DFT results

evGW@r²SCAN run on SnPbGe4Si10 (Amm2, #38), +1.5% (010) biaxial strain finished: calculated smallest direct gap = 0.814 eV
optB88-vdW run on TlMgBiI6 (P312) finished: calculated smallest direct gap = 2.364 eV
evGW0@r²SCAN run on Ag2GeS3 (Cmc21, #36), +0.8% (100) biaxial strain finished: calculated smallest direct gap = 1.906 eV [lab value: unstrained Ag2GeS3 (Cmc21): smallest direct gap = 2.13 eV (powder, UV-vis diffuse reflectance)]
evGW0@r²SCAN run on SnGe11Si2 (R3m), at 4 GPa (remark: doubtful) finished: calculated smallest direct gap = 0.767 eV
mBJ run on MgHg3Se2Te2 (Cmm2, #35) finished: calculated smallest direct gap = 0.744 eV
RS-DDH run on K2SrZn2S4 (C2/m, #12) finished: calculated smallest direct gap = 3.960 eV
GW (G0W0 from HSE06) run on Ba3SrTaNbO9 (P3m1, #156) finished: calculated smallest direct gap = 5.431 eV
HSE06+D3 run on CBrN (P4/nmm, #129) finished: calculated smallest direct gap = 6.762 eV
evGW@r²SCAN run on Al5InP2As4 (P3m1), +2% uniaxial strain along [1-100], other dimensions held finished: calculated smallest direct gap = 2.051 eV
B3LYP run on Ca2BO3F (R-3c, #167), lattice parameters set to Cd2BO3F values finished: calculated smallest direct gap = 5.559 eV
B1WC run on YBO2Se (Cmc21, #36), uniaxially strained by +1.2% along [010] finished: calculated smallest direct gap = 3.876 eV
hybrid DFT (HSE06) run on BaZnO2 (P3121), -1.6% biaxial strain in the (10-10) plane finished: calculated smallest direct gap = 4.034 eV, energy relative to the unstrained cell = 3.851 meV/atom, mean in-plane stress, positive in tension = -2.164 GPa